First-principles data

- magnesium thioaluminate (MgAl2S4) [No. 166]: rev-vdW-DF2 average volume per atom 20.6 A^3/atom; vs lab value: MgAl2S4 (Pnma): volume 19.10 Å³/atom (diffraction)
- YIrAl2 [Cmcm]: DFT-LDA average volume per atom 18.1 A^3/atom
- CsCl-type TiRe: vdW-DF3-opt2 average volume per atom 14.9 A^3/atom; vs lab value: volume 14.95 Å³/atom (diffraction)
- FrCdI2Cl [No. 123]: optPBE-vdW average volume per atom 39.5 A^3/atom
- BaMgPdCd [No. 160]: GGA-PBEsol average volume per atom 27.3 A^3/atom
- RbLiTeI6 [No. 149]: PET-MAD-S 1.6 (machine-learned potential) average volume per atom 46.9 A^3/atom
- Ba4ZnCd3Sn4 [Imm2]: HSE average volume per atom 33.9 A^3/atom
- Nb4AgPd [No. 65]: GGA-PBEsol average volume per atom 16.7 A^3/atom